r2SCAN+rVV10 predicts that the neutral F self-interstitial in elpasolite-type K2LiFeF6 (Fm-3m) (30-atom cell, chemical potentials of the pure elements) (remark: doubtful: it includes the strain energy of another functional's geometry) has an energy of formation of 1.18 eV.
LDA gives the (100) surface of CaPd2SiP (I4mm) (4.1 Å film) a density of states within about 0.2 eV of the Fermi energy of 0.469 states/eV per atom.
r2SCAN+SOC predicts that a neutral Al-on-Au antisite (12-fold site) in Au3Al2 (R-3m) (35-atom cell, Au-rich growth conditions) (remark: doubtful: it includes the strain energy of another functional's geometry) has an energy of formation of 0.70 eV.
r2SCAN+D3(BJ) gives HfZr2Pt2Se10 (C2/m) a m_e* of 0.53 m_0.
HSE gives the (110) surface plane of ordered RuGe0.25Si0.75 (P4/mmm) (d_slab = 8.3 Å) (remark: doubtful: it includes the strain energy of another functional's geometry) a surface formation energy of 1.80 J/m².
r²SCAN predicts that V5MoMn4 (P4/mmm) has a density of states within about 0.2 eV of the Fermi energy of 0.541 states/eV per atom.
rev-vdW-DF2 gives Ca2NiAgC (P4/mmm) a density of states within about 0.4 eV of the Fermi energy of 0.398 states/eV per atom.
HSE predicts that the (100) surface of AlTiTaO6 (P42nm) (6.9 Å film) has a calculated band gap of 4.16 eV.
r²SCAN gives Mg2Cd3HgTe6 (P-4m2) an a-axis length of 4.629 angstrom and a lattice parameter c of 19.49 angstrom.
GGA-PBEsol gives a neutral Al-on-Ru antisite (next to 6 Al, 6 Ru and 2 Ta) in TaRu5Al4 (P-1) (supercell size: 30 atoms) a density of states within about 0.4 eV of the Fermi energy of 0.432 states/eV per atom.
SevenNet-l3i5 (machine-learned potential) gives Ru2CoAl3 (P4/mmm) an enthalpy of formation of -0.67 eV atom⁻¹.
PET-OMat-S (machine-learned potential) predicts that CoNiRu2Cu3 (Imm2) has an isotropic aggregate V_S of 2.727 km s⁻¹ and a θ_D from the mean sound velocity of 395.0 K.
r²SCAN gives the (001) surface plane of ScGe2 (Cmcm) (d_slab = 9.4 Å) a calculated band gap of 0.00 eV. In the lab, bulk ScGe2 (Cmcm) shows a band gap of 0 eV (a metal, no gap).
r²SCAN predicts that a neutral Ga-on-Al antisite in Ga2AlAs3 (I-4m2) (supercell size: 30 atoms) has a mean radial displacement of the defect's first coordination shell (positive outward) of 0.002 angstrom and a maximum change in position of a host atom of 0.003 angstrom.
HSE predicts that the (010) surface plane of BaCaZn (C2/m) (d_slab = 8.8 Å) has a density of states within about 0.2 eV of the Fermi energy of 0.815 states/eV per atom.
r2SCAN+D3(BJ)-ATM predicts that a 2D sheet of PdSe6I2 (P-1) (4L) (remark: doubtful) has a hole conductivity effective mass (directional harmonic mean) of 1.126 m_0.